| formula | space group | system | functional | remark | result | experimental value |
|---|---|---|---|---|---|---|
| Au1 I2 Rb3(100) | I4/mmm, no. 139 | 7.6 Å thin film | r²SCAN+D4 | - | ionisation energy 4.8 eV | - |
| AlB2-type CrB2 | - | - | revTPSS | - | density of electronic states g(E) within roughly 0.4 eV on either side of the Fermi level 0.558 states/eV per atom; degree of spin polarisation around E_F 46.50 %; maximum site-projected spin moment 1.686 μ_B | ordered moment 0.5 μB (for Cr, in a cycloidal order, by neutron scattering, on a very thin sample) |
| Cu3 Sr1(11-20) | R-3m, no. 166 | 4.2 Å thin film | rev-vdW-DF2 | - | workfunction 3.8 eV | - |
| Cu5 Sc1 | F-43m, no. 216 | Ta dopant on a Sc site, on 1 of 4 sublattice sites | DFT-PBEsol | - | substitution energy E_sub 1.5 eV | - |
| Mg2 O4 Pd1 | Imma, no. 74 | neutral missing Mg atom (4-fold site), 56-atom supercell, elemental reference states | DFT-PBEsol | - | formation energy 7.7 eV | - |
| Ca2 La1 N2(11-20) | R-3m, no. 166 | 3.7 Å thin film | hybrid DFT (HSE06) | - | computed energy gap 0.0 eV | - |
| Al2 Pd5 | C2/c, no. 15 | Ag dopant on a Pd site (12-fold site), on 1 of 20 sublattice sites | DFT-PBEsol | - | density of electronic states g(E) within roughly 0.4 eV on either side of the Fermi level 0.350 states/eV per atom | - |
| Pt4 Sn1(100) | I4/m, no. 87 | 9.4 Å thin film | DFT (r2SCAN) | - | workfunction 5.1 eV | - |
| Cr1 Li1 Se2(11-20) | R-3m, no. 166 | 7.3 Å thin film | HISS | - | ionisation energy 5.8 eV | - |
| CrSCl | P3m1 | sheet, 2 layers | r²SCAN+rVV10 | - | total magnetic moment per atom 1.0 μB/atom | - |
| SrY4In5 | P4/mmm | (101) surface, 11.1 Å film | HSE12s | doubtful: it includes the strain energy of another functional's geometry | E_surf 1.1 J/m² | - |
| Ni1 Pt2 Si3 Ti3 | P3m1, no. 156 | neutral missing Ni atom, 36-atom supercell, elemental reference states | optB88-vdW | doubtful: it includes the strain energy of another functional's geometry | formation energy 2.2 eV | - |
| Cu4 Ge2 Se3 Te3 | P1, no. 1 | - | MACE-MPA-0 (machine-learned potential) | - | transverse sound velocity v_t of the polycrystalline aggregate 1.742 km s⁻¹; Debye temperature from elastic wave velocities 199.0 K | - |
| Hf2 Pt1 Se6 Te2 V1 | Pm, no. 6 | - | r²SCAN+D3(BJ) | - | calculated density 7.491 g/cm3; mean NN distance 2.574 angstrom; unit-cell parameter a 6.269 angstrom; unit-cell parameter b 3.761 angstrom; lattice constant c 12.52 angstrom; β angle of the conventional unit cell 90.60 ° | - |
| FeNi2GeO6 | R3 | neutral Fe vacancy, 40-atom cell | DFT (r2SCAN) | - | density of electronic states g(E) within roughly 0.4 eV on either side of the Fermi level 0.142 states/eV per atom; degree of spin polarisation around E_F 73.24 %; total spin moment per cell 24 μ_B; maximum site-projected spin moment 3.960 μ_B | - |
| ordered In0.25Ga0.75Se | P2/m, no. 10 | 2D sheet, 2-layer stack | r²SCAN+D4 | - | directional harmonic mean hole mass ⟨1/m_h*⟩⁻¹ 2.927 mₑ | - |
| In1 O3 Si1 | P-31m, no. 162 | - | AM05 | - | computed energy gap 1.8 eV | - |
| Hf2 Nb1 Pd9 | P4/mmm, no. 123 | neutral Nb-on-Pd antisite defect (site 2 of 4), supercell of 24 atoms | DFT (r2SCAN) | - | mean radial shift ⟨Δr⟩ of the defect's first neighbours (negative if inward) 0.019 angstrom; maximum atomic displacement in the host lattice 0.066 angstrom | - |
| Hg5SSeTe3 | Cm | neutral Hg vacancy (next to 4 Te), 30-atom cell, from the pure elements | SevenNet-0+D3(BJ) (machine-learned potential) | - | formation energy 0.6 eV | - |
| Pb3 S2 Se3 Sn2(11-20) | R3m, no. 160 | 6.3 Å thin film | hybrid DFT (HSE06) | doubtful: the cells may differ in a second way, such as a distortion that only some of them made, so their differences needn't come from the stated change | E_surf 0.4 J/m² | - |
| Nb2 O8 Ti1 W1(100) | Cmmm, no. 65 | 3.4 Å thin film | DFT-PBEsol | doubtful | density of electronic states g(E) within roughly 0.2 eV on either side of the Fermi level 0.639 states/eV per atom | - |
| K2 O6 Ru1 Sc1 | Fm-3m, no. 225 | neutral Sc-on-Ru antisite defect, supercell of 40 atoms | DFT (LDA) | - | density of electronic states g(E) within roughly 0.4 eV on either side of the Fermi level 0.505 states/eV per atom | - |
| Ag2 Au5 Mg1 | C2/m, no. 12 | neutral Ag-on-Mg antisite defect, 32-atom supercell, elemental reference states | PET-OMat-S (machine-learned potential) | - | formation energy 1.5 eV | - |
| ordered Ba0.5Sr0.5Au2(11-20) | P6/mmm, no. 191 | 4.8 Å thin film | DFT (r2SCAN) | - | mean NN distance 3.001 angstrom; film thickness (nucleus to nucleus) 2.781 angstrom; shortest interatomic distance d_min 2.882 angstrom | - |